DFT results

At the GGA-PBEsol level, monoclinic VIr₂NbO₈ [Pm, monoclinic] shows a net moment of 0.10 μB per atom.
According to HSE06@PBE, tetragonal ordered Hf₀.₅Zr₀.₅SiO₄ [I4̄m2, tetragonal] (-2.4% axial strain along [100] at fixed cross-section) has a calculated smallest direct gap of 7.585 eV.
According to r²SCAN, rhombohedral PbCdSeTe [R3m, rhombohedral] (remark: without LO-TO splitting) has a top optical phonon of 133 cm⁻¹.
According to GGA-PBEsol, trigonal ordered Mg₀.₂₅Zn₀.₇₅Se [P3m1, trigonal] has a static permittivity of 9.5.
According to GGA-PBEsol, rhombohedral ordered In₀.₅Al₀.₅P₀.₅As₀.₅ [R3m, rhombohedral] (biaxially strained by -1% in the (0001) plane) (remark: without LO-TO splitting) has a top optical phonon of 389 cm⁻¹.
According to LDA, monoclinic VCl₂ [C2/m, monoclinic] (biaxially strained by -3% in the (001) plane) has a net moment of 0.00 μB per atom.
At the PBE+D3(BJ) level, monoclinic ordered Ge₀.₂₅Sn₀.₇₅S₁.₂₅Se₀.₇₅ [Pm, monoclinic] shows a shortest distance from S to its first shell of neighbours of 2.445 Å and a longest distance from S to its first shell of neighbours of 2.608 Å.
According to SCAN, monoclinic Hf₂Nb₂CN₃ [Pm, monoclinic] ((001) plane strained biaxially by +1.5%, remaining dimensions unchanged) has a density of states within about 0.2 eV of the Fermi level of 0.250 states/eV per atom.
At the GGA-PBE level, NaTiSi₂O₆ pyroxene [C2/c, monoclinic] shows a lattice constant a of 9.932 Å, a lattice constant b of 8.833 Å, a lattice constant c of 5.311 Å, a density of 3.310 g/cm³, a mean distance to the nearest neighbour of 1.746 Å and a β of the conventional cell of 106.2 °. In experiments on it, a = 9.692, b = 8.874, c = 5.301 Å (single crystal, single-crystal X-ray diffraction, on the paper's own axes).
According to PBE0@PBE, tetragonal ordered Ba₀.₅Ca₀.₅ZrO₃ [P4/mmm, tetragonal] (in the unit cell of BaSrZr₂O₆) has a calculated band gap of 5.83 eV.
At the PW91 level, tetragonal AuCuAl₄ [I422, tetragonal] (uniaxial [001] strain of +1%) shows a density of states within about 0.2 eV of the Fermi level of 0.342 states/eV per atom.
At the GGA-PBE level, trigonal Ca₂MgF₆ [P3̄m1, trigonal] shows a volume of 12.8 Å³ per atom.